DFT results

| Compound | Symmetry | System | lab value | Functional | Remark | Result |
|---|---|---|---|---|---|---|
| GaY$_{2}$N$_{3}$ | Amm2, no. 38 | - | - | DFT (PBEsol) | - | volume 15.0 Å³/atom |
| Fe$_{7}$SnAl$_{4}$ | P$\bar{3}$m1, no. 164 | - | - | DFT (PBEsol) | - | theoretical band gap 0.00 eV |
| ReZr2S2Se4 | P3m1 | - | - | rev-vdW-DF2 | - | energy of formation -0.85 eV/atom |
| CaPbSn$_{2}$O$_{6}$ | Pmm2, no. 25 | - | - | WC | doubtful: it includes the strain energy of another functional's geometry | energy of formation -1.82 eV/atom |
| Si$_{3}$CGe$_{2}$ | P$\bar{4}$m2, no. 115 | - | - | DFT (PBEsol) | - | theoretical band gap 0.00 eV |
| Hf$_{4}$Ru$_{5}$Ga | P4/mmm, no. 123 | - | - | r2SCAN meta-GGA | - | volume 16.2 Å³/atom |
| Ge$_{2}$PbSe$_{2}$Te$_{2}$ | C2/m, no. 12 | - | - | DFT-LDA | - | density of states within about 0.2 eV of the Fermi level 0.448 states/eV per atom |
| Ni$_{6}$Ag$_{2}$SnPb$_{11}$ | Pm, no. 6 | - | - | r2SCAN meta-GGA | - | density of states within about 0.4 eV of the Fermi level 0.480 states/eV per atom |
| Pb$_{5}$SnS$_{3}$Te$_{3}$ | P3m1, no. 156 | -1.2% uniaxial strain along [0001] | - | DFT (PBEsol) | - | volume 28.7 Å³/atom |
| La$_{3}$Sc$_{3}$P$_{2}$As$_{3}$Sb | Cm, no. 8 | - | - | PET-MAD-S 1.6 (machine-learned potential) | - | lowest optical phonon at the zone centre (negative if imaginary) 59.89 cm⁻¹ |
| InSe | - | two-dimensional (2D) nanosheet | - | HSE06@PBE | - | theoretical band gap 2.20 eV |
| CdSnSTe | R3m, no. 160 | - | - | SevenNet-l3i5 (machine-learned potential) | - | energy of formation -0.35 eV/atom |
| YNi2 | Fd-3m | - | volume = 15.36 Å³/atom (diffraction) | SevenNet-l3i5 (machine-learned potential) | - | volume 15.4 Å³/atom |
| Sb$_{2}$S$_{3}$ | - | two-dimensional (2D) nanosheet, +1.6% uniaxial strain along a shortest lattice vector, other dimensions held | - | CHGNet 0.3.0+D3(BJ) (machine-learned potential) | - | uniaxial stress, positive in tension 0.127 N/m |
| α-Fe2O3 | R-3c | - | band gap = 2.2 eV (hematite) | DFT-LDA | - | theoretical band gap 0.00 eV |
| HfTi$_{2}$S$_{4}$Se$_{2}$ | P$\bar{3}$m1, no. 164 | - | - | r²SCAN+D3(BJ) | - | density 4.902 g/cm³; mean distance to the nearest neighbour 2.485 Å; lattice constant a 3.529 Å; lattice constant c 17.60 Å; mean distance from the Ti site to its 6 nearest neighbours 2.495 Å |